## CaYLi2Sn2 in P-3m1
PET-MAD-S 1.6 (machine-learned potential) results
volume: 24.4 Å³/atom

## trigonal In4Al2P5As in P3m1
DFT-HSE06 results
calculated smallest direct gap: 1.555 eV

## monoclinic Al3AsSeS2 in Cm
optB88-vdW results
volume: 21.7 Å³/atom

## tetragonal HfWO4 in P4/nmm, (001)-plane biaxial strain: +1%
DFT-r2SCAN results
strain normal to the (001) plane: -0.485 %

## tetragonal MnWB in P4/mbm
DFT-PBEsol results
density of states within about 0.4 eV of the Fermi level: 0.808 states/eV per atom
spin polarisation near the Fermi level: 6.07 %
shear modulus (Hill average): 169.9 GPa
Young's modulus (Hill average): 430.0 GPa
elastic constant C11: 506.4 GPa
elastic constant C12: 213.4 GPa

## tetragonal CoGe2 in P42/mnm, (001)-plane biaxial strain: +3%
r²SCAN+SOC results
density of states within about 0.2 eV of the Fermi level: 0.550 states/eV per atom

## PtNi7Ge4 in P-3m1
optB88-vdW results
density of states within about 0.4 eV of the Fermi level: 0.532 states/eV per atom

## trigonal CaZn5O6 in P3m1
DFT-r2SCAN results
hole mass (harmonic mean over directions): 0.956 m_e

## NaLiGaSbS4 in P2/m
DFT-HSE06 results
mean electron mass: 0.43 m_e

## orthorhombic VFePd4 in Cmmm
DFT-r2SCAN results
remark: doubtful
energy of formation: -0.26 eV/atom

## InI in Fm-3m
DFT (LDA) results
volume: 37.8 Å³/atom
measured: InI (Cmcm): volume = 37.20 Å³/atom (diffraction)

## orthorhombic TaPtSi in Pnma
DFT-PBEsol results
energy of formation: -0.77 eV/atom

## In2Pb7 in P-31m
PBEsol+D3(BJ) results
remark: doubtful
density of states within about 0.2 eV of the Fermi level: 0.436 states/eV per atom

## hexagonal YbPt5 in P6/mmm, uniaxial strain ε = +1.6% along [0001]
MACE-MPA-0 (machine-learned potential) results
energy relative to the unstrained cell: 3.467 meV/atom
uniaxial stress, positive in tension: 3.763 GPa

## tetragonal ordered Mg0.4Hg0.2Zn0.4Te in I-4m2
PET-MAD-S 1.6+D3(BJ) (machine-learned potential) results
energy of formation: -0.68 eV/atom

## Hg3SeTe2 in I-4m2, at 4 GPa
DFT-PBEsol results
remark: without LO-TO splitting
top optical phonon: 172 cm-1

## rhombohedral WTa2Mo2C5 in R3m
PET-OMAD-S (machine-learned potential) results
lowest optical phonon at the zone centre (negative if imaginary): 40.29 cm⁻¹

## trigonal MnSe in P-3m1, (0001) in-plane biaxial strain of +2%, no out-of-plane cell relaxation
r²SCAN+rVV10 results
largest spin moment on one atom: 4.323 μB
median energy of the optical transitions: 5.271 eV
energy relative to the unstrained cell: 7.007 meV/atom
mean in-plane stress, positive in tension: 2.160 GPa

## Mg3Zn3S4Se2 in P3m1
PET-OMAD-S (machine-learned potential) results
shear modulus (Hill average): 20.15 GPa
Young's modulus (Hill average): 54.32 GPa
elastic constant C11: 89.13 GPa
elastic constant C12: 46.22 GPa
elastic constant C13: 39.92 GPa
elastic constant C33: 106.3 GPa

## hexagonal RbBeSb in P63/mmc
DFT-PBEsol results
volume: 29.0 Å³/atom

## VZnHgGa in Pmmm
DFT-HSE06 results
calculated band gap: 0.00 eV

## triclinic AlAu3O6 in P-1
DFT-PBEsol results
remark: doubtful: it relaxed to a cell whose proportions differ from the given one's by over 8%
volume: 12.1 Å³/atom

## cubic ordered RbMg0.5Zn0.5F3 in Fm-3m
DFT-r2SCAN results
remark: doubtful
hole mass (harmonic mean over directions): 5.085 m_e

## tetragonal Pb4ZnSe2Te3 in I4mm
r²SCAN+rVV10 results
energy of formation: -0.45 eV/atom

## cubic SrNi3O4 in Pm-3n, cell parameters taken from CaNi3O4
DFT-r2SCAN results
net moment: 0.18 μB/atom

## Ag3ZrSe4 in Amm2
DFT-HSE06 results
density of states within about 0.4 eV of the Fermi level: 0.311 states/eV per atom

## rhombohedral K2ScTlF6 in R3
DFT-r2SCAN results
remark: doubtful: it includes the strain energy of another functional's geometry
energy of formation: -3.33 eV/atom

## orthorhombic UPt in Cmcm, (001) in-plane biaxial strain of +3.6%, no out-of-plane cell relaxation
PBEsol+SOC results
remark: doubtful: a label or description may not fit the structure that was computed
largest spin moment on one atom: 0.905 μB

## La2ScO2 in I4/mmm
DFT (LDA) results
remark: doubtful: it relaxed to a cell whose proportions differ from the given one's by over 8%
energy of formation: -2.14 eV/atom

## ordered W0.5Mo0.5S1.5Te0.5, atomically thin sheet, +0.8% equibiaxial in-plane strain
DFT-r2SCAN results
calculated smallest direct gap: 1.475 eV

## tetragonal K2LiAg3V2O8 in P-4
DFT-HSE06 results
calculated smallest direct gap: 3.172 eV

## rhombohedral Sc2InTe in R3m
DFT-HSE06 results
remark: doubtful: it includes the strain energy of another functional's geometry
energy of formation: -0.73 eV/atom